Computed values

spinel CoNi2O4 in Fd-3m
functional: DFT (LDA)
remark: doubtful
electronic density of states near the Fermi level (within about 0.4 eV): 0.490 states/eV per atom
spin polarization P close to the Fermi level: -66.98 %
highest spin moment of any atom: 2.166 Bohr magnetons

rock-salt BaSe in Fm-3m
functional: DFT-PBEsol
melting point: 2073 K
lab value: melting point 2053 K (phase diagram)

ferroelectric LiNbO$_3$ in R3c
functional: DFT-PBEsol
remark: doubtful
effective mass of electrons: 1.47 m0

ordered W$_{0.5}$Mo$_{0.5}$S$_{0.75}$Se$_{1.25}$ in P3m1, ε$_{biax}$ = -1% in the (0001) plane
functional: DFT (LDA)
computed band-gap energy: 0.52 eV

Fe$_5$Co$_3$Mn$_2$ in P4/mmm
functional: DFT (LDA)
atomic volume: 10.4 A^3/atom

Pb$_4$HfO$_6$ in R-3c
functional: SevenNet-0 (machine-learned potential)
frequency of the lowest Γ-point optical mode (negative values denote imaginary frequencies): -92.46 cm⁻¹

SnMgO$_2$ in P4mm
functional: HSE06@PBE
computed band-gap energy: 2.32 eV

α-LiFeO2-type LiInO$_2$
functional: DFT-PBE
unit cell dimension a: 4.364 Å
c: 9.498 Å
ρ$_{calc}$: 5.646 g/cc
⟨d$_{NN}$⟩: 2.189 Å
lab value: a = 4.3, c = 9.32 Å (tetragonal α-LiFeO2 structure)

tetragonal K1 La1 Mo1 O4 in I4mm, no. 107
functional: DFT-PBE
atomic volume: 14.3 A^3/atom

ordered In$_{0.5}$GaAl$_{0.5}$O$_3$ in R3
functional: HSE06@PBE
computed band-gap energy: 4.33 eV

Sn3Si5 in R3m
functional: GFN1-xTB (tight binding)
atomic volume: 25.7 A^3/atom

MnFePtNi in Pmmm, under uniaxial strain of +1.6% in the [100] direction
functional: WC
electronic density of states near the Fermi level (within about 0.2 eV): 1.170 states/eV per atom
spin polarization P close to the Fermi level: -26.31 %
highest spin moment of any atom: 3.236 Bohr magnetons

MgPb$_2$SSe$_2$ in P-3m1
functional: DFT-PBE
remark: doubtful
ε$_s$: 73.4

Na3PS4 in P-421c, at 3 GPa
functional: DFT (LDA)
atomic volume: 18.2 A^3/atom
lab value: Na3PS4 (P-421c) at ambient pressure: volume 21.44 Å³/atom (300 K, diffraction)

ordered Si$_{2.75}$Ge$_{0.25}$N$_4$ in P1, under uniaxial strain of -2% in the [001] direction
functional: DFT-r2SCAN
first-shell N bond distance (max.): 1.832 Å
⟨ε$_⊥$⟩: 0.499 %

ordered Ga$_{0.5}$Al$_{1.5}$O$_3$ in R32, R32-type order, 50% pairs of dissimilar atoms
functional: PBE+D3
remark: doubtful: it includes the strain energy of another functional's geometry
ΔE relative to the R3 configuration: 9.038 meV per atom

Mn$_2$Au in I4/mmm
functional: DFT-PBE
remark: not the ground state
computed band-gap energy: 0.00 eV
lab value: band gap 0 eV (tetragonal I4/mmm, metallic, no gap)

ordered Hf$_{0.75}$Zr$_{0.25}$O$_2$ in Pmm2, ε$_{biax}$ = +0.8% in the (001) plane
functional: PET-OMat-S (machine-learned potential)
atomic volume: 11.5 A^3/atom

ordered Sr$_{0.5}$Ca$_{0.5}$WSe$_3$ in P4/mmm
functional: DFT-PBEsol
atomic volume: 24.1 A^3/atom

HfTaMoC$_3$ in P3m1
functional: DFT-PBEsol
atomic volume: 11.1 A^3/atom

Mg3Zn2CdS3Se3 in P31m, +2.4% uniaxial strain along [0001]
functional: PBEsol+U
harmonic average of the effective mass of holes over crystal directions: 0.359 m0

MgIrP2 in R3m, at 3 GPa
functional: DFT-PBE
electronic density of states near the Fermi level (within about 0.2 eV): 0.478 states/eV per atom
mean carrier speed at the Fermi energy: 5.242 10⁵ m/s

FeNi$_2$Ge in P4/mmm, ε$_{biax}$ = +2% in the (001) plane
functional: DFT-PBEsol
remark: not the ground state
atomic volume: 11.4 A^3/atom

ordered Sc$_{0.6}$In$_{0.4}$N in R-3m, ε$_{biax}$ = -2.4% in the (0001) plane
functional: DFT-PBEsol
effective mass of electrons: 0.55 m0

TaWSi$_2$C$_4$ in P3m1, ε$_{biax}$ = -1.6% in the (0001) plane
functional: DFT-r2SCAN
strain perpendicular to the (0001) plane: 0.920 %

GeBiSbTe4, sheet
functional: DFT-HSE06
remark: doubtful
conduction band minimum below the vacuum level: 4.72 eV

RuPt$_2$NiSi$_4$ in Pm
functional: DFT-PBEsol
atomic volume: 13.8 A^3/atom

TiMo in Cmmm
functional: PET-MAD-S 1.6 (machine-learned potential)
energy per atom referenced to the Pmm2 structure: 10.23 meV per atom

SiSn in Pmma, -2% uniaxial strain along [010]
functional: MACE-MPA-0 (machine-learned potential)
energy relative to the unstrained structure: 1.571 meV per atom
uniaxial stress (tension positive): -0.922 GPa

GeC4Si3 in P3m1, at 5 GPa
functional: revPBE
effective mass of electrons: 0.49 m0

Sn2C3 in R3m
functional: DFT-PBEsol
ρ$_{calc}$: 6.490 g/cc
⟨d$_{NN}$⟩: 1.938 Å
unit cell dimension a: 3.116 Å
c: 49.93 Å
mean first-shell distance ⟨R⟩ for the Sn site: 2.106 Å

WTe$_2$, 2D sheet, -1% equibiaxial in-plane strain
functional: Stillinger-Weber (force field)
frequency of the lowest Γ-point optical mode (negative values denote imaginary frequencies): 111.2 cm⁻¹